We ran HSE06 on NdSm₃Cu₂O₈ [P4mm, No. 99] (remark: 4f levels left out) and found that its calculated band gap is 2.36 eV. When NbOF₃ [P4₂/mnm, No. 136] is calculated with r2SCAN+rVV10, the calculated band gap is 3.85 eV. When K2NiF6 [Fm-3m] is calculated with GW (G₀W₀@r2SCAN), the calculated band gap is 5.85 eV. When YRh2Pt3 [Cmmm] is calculated with r2SCAN, the calculated band gap is 0.00 eV. We ran HSE06 on Ca₁₃Y₆F₄₃ [R3, No. 146] and found that its calculated band gap is 1.53 eV. When Cm(CO₃)₂ [Cc, No. 9] is calculated with HSE06, the calculated band gap is 0.81 eV. We ran HSE06 on Ba₂EuReO₆ [I4/m, No. 87] and found that its calculated band gap is 0.37 eV. When NiCo₂Se₆ [C2/m, No. 12] is calculated with HSE06, the calculated band gap is 0.00 eV. We ran HSE06 on SrGeO₃ [P1̄, No. 2] and found that its calculated band gap is 5.25 eV. When SrGeO3 (cubic perovskite, Pm-3m) is measured, the band gap is 2.7 eV. When Ca₆PdAg₅ [Cmmm, No. 65] is calculated with r2SCAN, the calculated band gap is 0.00 eV. When Zr3Te4S2 [P3m1] is calculated with HSE06, the calculated band gap is 0.00 eV. We ran GW (G₀W₀@r2SCAN) on CdZnSe2 [R3m] and found that its calculated band gap is 2.00 eV. Experimentally, CdZnSe2 (alloy, F-43m) has a band gap of 2.1 eV (experimental value quoted from Adachi's 2009 compilation). We ran HSE06 on alpha-PbO2-type GeO₂ and found that its calculated band gap is 3.98 eV. As measured, GeO2 (rutile, P42/mnm) has a band gap of 4.68 eV (10 K, optical absorption). We ran HSE06 on FePO4 [P21/c] and found that its calculated band gap is 4.42 eV. When Ca₃Zn₃Al₈ [Immm, No. 71] is calculated with r2SCAN, the calculated band gap is 0.00 eV. We ran r2SCAN on Ni₇Ir [Fm3̄m, No. 225] and found that its calculated band gap is 0.00 eV.